First-principles data

Compound  Symmetry  Case  Functional  Remark  Volume [Å³/atom]  measured
monoclinic copper germanium sulfide  -  -  DFT (r2SCAN)  -  18  -
AlB2-type molybdenum diboride  -  -1% uniaxial strain along [1-100]  DFT (PBEsol)  -  9  unstrained MoB2 (P6/mmm): volume = 8.14 Å³/atom (diffraction)
Al₅Cr  No. 189  -  DFT (r2SCAN)  -  15  -
MoNbSeTe₃  No. 187  -1.5% uniaxial strain along [1-100]  r²SCAN+rVV10  -  25  -
FeAu  Pm-3m  -  GAM  not the ground state  16  -
6H-zinc sulfide  No. 186  -1% biaxial strain in the (10-10) plane  DFT (r2SCAN)  -  19  unstrained ZnS (16-layer polytype, P63mc): volume = 19.78 Å³/atom (diffraction)
Nb₂MoC  No. 63  -  SG4  -  14  -
Sn₂HfSSe₅  No. 156  +0.75% uniaxial strain along [1-100]  rev-vdW-DF2  -  26  -
Al₆N₃P₂As  No. 25  at 4 GPa  SevenNet-l3i5 (machine-learned potential)  -  12  -
XeN₂O₄F₂  No. 2  -  HSE06+D3(BJ)  -  17  -
C4H12F4O2Se2Sn2  P-1  +2.4% uniaxial strain along [100]  r²SCAN+D3(BJ)-ATM  -  12  -
CrRu2Rh6  C2/m  +1.2% biaxial strain in the (001) plane  hybrid DFT (HSE06)  -  13  -